Computed values

Experimentally, CaAlSiN3 (alloy, Cmc21) has a band gap of 5.0 eV.
Task: estimate the G₀W₀@r2SCAN result for CaAlSiN3 (calcium aluminum silicon nitride) [Cc].
Answer: one-shot GW band gap 5.63 eV

Task: estimate the G₀W₀@r2SCAN result for LiAlTe2 [I-42d] (atoms: as cut, against: water).
Answer: one-shot GW band gap 3.74 eV

Task: estimate the G₀W₀@r2SCAN result for GaO (gallium(II) oxide) [R-3m].
Answer: one-shot GW band gap 2.28 eV

Task: estimate the G₀W₀@r2SCAN result for PbP2O7 [P-1].
Answer: one-shot GW band gap 5.04 eV

Q: What does G₀W₀@r2SCAN give for Al2Te2Se [Cc] (against: water)?
A: The one-shot GW band gap is 3.44 eV.

Task: estimate the G₀W₀@r2SCAN result for ordered K0.5Na0.5GaTi2O6 [C2/c].
Answer: one-shot GW band gap 5.40 eV

Task: estimate the G₀W₀@r2SCAN result for Be(HCO3)2 [C2/c].
Answer: one-shot GW band gap 10.12 eV

Task: estimate the G₀W₀@r2SCAN result for lithium aluminum hydride (Li3Al2H9) [P63/m].
Answer: one-shot GW band gap 6.37 eV

Task: estimate the G₀W₀@r2SCAN result for Cd7Zn2(OH)Se2S6Cl [P21/m].
Answer: one-shot GW band gap 2.57 eV

Q: What does G₀W₀@r2SCAN give for magnesium tungsten nitride (Mg3WN4) [Pnma]?
A: The one-shot GW band gap is 4.84 eV.

Q: What does G₀W₀@r2SCAN give for V2W2O11 [P-1]?
A: The one-shot GW band gap is 2.37 eV.

Q: What does G₀W₀@r2SCAN give for lead titanium tin oxide (Pb3Ti2SnO12) [P-1]?
A: The one-shot GW band gap is 2.41 eV.